formula; symmetry; case; functional; computed electronic band gap [eV]; expt.
ZrCuGa; Pnma; (100) surface, 9.7 Å film; HSE06; 0.0; -
orthorhombic Ag₂BaGeS₄; I222, #23; -; HSE06; 1.7; Ag2BaGeS4 (I-42m): band gap = 2.02 eV (powder, UV-Vis-NIR diffuse reflectance)
ScPo; P63/mmc; (11-20) surface, 6.0 Å film; HSE06; 0.0; -
tetragonal Ga₄AsP₂Bi; P4̄2m, #111; -; HSE06; 0.5; -
RhFeTa₄; -; (101)-oriented slab, ~8 Å thick, outermost Fe replaced by Mn; r2SCAN; 0.0; -
tetragonal Cu₄Pt₅Mo (110); P4/mmm, #123; 5.8 Å thick; vdW-DF2; 0.0; -
tetragonal Be₂SrP₂ (101); I4/mmm, #139; 10.5 Å thick; HSE06; 1.5; -
cubic AlLiK₂H₆; Fm3̄m, #225; -; HSE06; 3.5; -
Ni3Si4; C2/m; (001) surface, 13.5 Å film; r2SCAN; 0.0; -
Co3PtNi3; P63/m; (0001) surface, 8.2 Å film; HSEsol; 0.0; -
triclinic Bi₂HgSn₂ (001); P1̄, #2; 11.5 Å thick; PBEsol; 0.0; -
orthorhombic Hf₆TeS; I222, #23; -; r2SCAN; 0.0; -
RbNaS; P4/nmm; (100) surface, 7.0 Å film; HSE06; 2.5; -
tetragonal In₃K₂; I4/mmm, #139; -; HSE06; 0.5; -
Ag2Zn3Ga2; C2/m; (100) surface, 8.6 Å film; r2SCAN; 0.0; -
tetragonal Sc₂As; P4/nmm, #129; -; HSE06; 0.0; -